Computed values

According to GGA-PBE, w-aluminium nitride (+2% axial strain in the [0001] direction) has a lowest zone-centre optic mode frequency (negative when imaginary) of 232.8 cm⁻¹. At the PET-OMat-S (machine-learned potential) level, GaAuScLu (F-43m, No. 216) shows a compression modulus of 84 GPa. According to PET-OMat-S (machine-learned potential), Pt3Au (Pm-3m) has a polycrystalline longitudinal sound velocity of 3.564 km/s, an isotropic aggregate VS of 1.383 km/s and a Debye temperature ΘD from the average sound velocity of 184.7 K. At the HSE level, MnMg3O4 (C2/m, No. 12) (+1.5% axial strain in the [001] direction) shows a net magnetization of 0.00 μ_B/atom. At the GFN1-xTB (tight binding) level, rock-salt lead monotelluride (Fm-3m, No. 225) shows a V/N of 30.2 Å³/atom. In the lab, it shows a volume of 33.90 Å³/atom (diffraction). According to MACE-MPA-0+D3(BJ) (machine-learned potential), ScSb3STe5 (R3m, No. 160) has a lowest zone-centre optic mode frequency (negative when imaginary) of 24.51 cm⁻¹. At the GGA-PBEsol level, Bi3Zn4Sb (P-6m2, No. 187) shows a volumetric mass density of 8.973 g/cc, a nearest-neighbor distance averaged over all atoms of 2.754 Å, a cell length a of 4.541 Å, a length of lattice vector c of 10.47 Å and an average distance from the Zn site to its 8 nearest neighbors of 2.852 Å. At the DFT-LDA level, ordered GeS0.125Se0.875 (Pm, No. 6) shows a calculated VBM–CBM gap of 0.32 eV. According to GLLB-SC, SiGe5N8 (Pm) has a calculated VBM–CBM gap of 4.18 eV. According to GGA-PBEsol, CoW (P-6m2, No. 187) (remark: without LO-TO splitting) has a highest Γ-point phonon frequency of 222 cm⁻¹. At the GGA-PBEsol level, L12-ordered AuFe3 (remark: without LO-TO splitting) shows a highest Γ-point phonon frequency of 271 cm⁻¹. According to GGA-PBEsol, ordered Ga0.5In0.5N (R3m, No. 160) has a V/N of 13.4 Å³/atom. At the HSE06@PBE level, MoW2O9 (P-3m1, No. 164) (ε_biax = -1.2% in the (11-20) plane) shows a calculated VBM–CBM gap of 1.92 eV. According to r²SCAN, AlCuNb2 (Pmmm, No. 47) (ε_biax = +0.5% in the (001) plane) (remark: doubtful) has a ⟨vF⟩ of 3.658 10⁵ m/s. According to PET-OMat-S (machine-learned potential), TiNbSr2O6 (P4/mmm, No. 123) (under an applied pressure of 12 GPa) has a V/N of 12.2 Å³/atom. According to PET-OMat-S (machine-learned potential), Mn2SbPb (P-6m2, No. 187) (ε_biax = -1% in the (0001) plane) has a V/N of 21.4 Å³/atom. According to GGA-PBEsol, a sheet of SnO (+6% biaxial strain in its plane) has a ΔE vs. the undeformed cell of 51.02 meV/atom and an average in-plane stress σ2D (+ tensile, − compressive) of 3.192 N/m. According to WC, BaSn3 (Pm-3m) has a V/N of 29.2 Å³/atom. Measurements on BaSn3 (P63/mmc) find a volume of 30.93 Å³/atom (120 K, diffraction). At the SevenNet-l3i5 (machine-learned potential) level, dilead silicate (I4/mmm, No. 139) shows a lowest zone-centre optic mode frequency (negative when imaginary) of -108.6 cm⁻¹. At the mBJ level, ZnMg2O3 (P-3m1, No. 164) (+1% axial strain in the [0001] direction) shows a calculated direct band gap of 4.806 eV. According to GGA-PBEsol, ZnMgRb2F6 (P4/mmm, No. 123) has an elastic modulus C33 of 128.8 GPa and an elastic modulus C44 of 43.57 GPa. According to r2SCAN+rVV10, thorium dodecaboride (Fm-3m, No. 225) (under an applied pressure of 5 GPa) has a V/N of 8.3 Å³/atom. According to GGA-PBEsol, TiSi (Cmmm) has a cell length a of 3.621 Å, a cell parameter along the b axis of 4.112 Å, a length of lattice vector c of 3.791 Å, a volumetric mass density of 4.469 g/cc, a nearest-neighbor distance averaged over all atoms of 2.621 Å and a d_min(Ti–first shell) of 2.621 Å. When TiSi (Pnma) is measured, the density is 4.32 g/cm³ (X-ray). At the GGA-PBE level, AgCo (R-3m, No. 166) (under an applied pressure of 12 GPa) shows a volume change of -7.517 %. At the AM05 level, Al4ScBN6 (P3m1, No. 156) shows a calculated direct band gap of 2.360 eV. At the GGA-PBEsol level, LaFeGa2O6 (I-42m) shows a formation energy from the elements of -2.00 eV/atom. According to DFT-LDA, Cr2TaTiC2 (P4mm, No. 99) has a calculated VBM–CBM gap of 0.00 eV. At the HSE06@PBE level, Sr6Li2SbAsO12 (R-3, No. 148) (ε_biax = -1.6% in the (11-20) plane) shows a calculated direct band gap of 5.371 eV. At the GGA-PBE level, Al2Ga2NP3 (Cm, No. 8) shows a V/N of 17.9 Å³/atom. At the PBEsol+D3(BJ) level, Mg2HgSeTe2 (I-4m2, No. 119) shows a formation energy from the elements of -0.63 eV/atom. At the SevenNet-0 (machine-learned potential) level, NiRuGeSi (Pm, No. 6) shows a V/N of 13.7 Å³/atom. At the PET-OMAD-S (machine-learned potential) level, Sn2Cu3Ag2Pd (Pm, No. 6) (+4.5% shear deformation between [010] and [001]) shows a ΔE vs. the undeformed cell of 4.151 meV/atom and a shear stress τ of 1.794 GPa.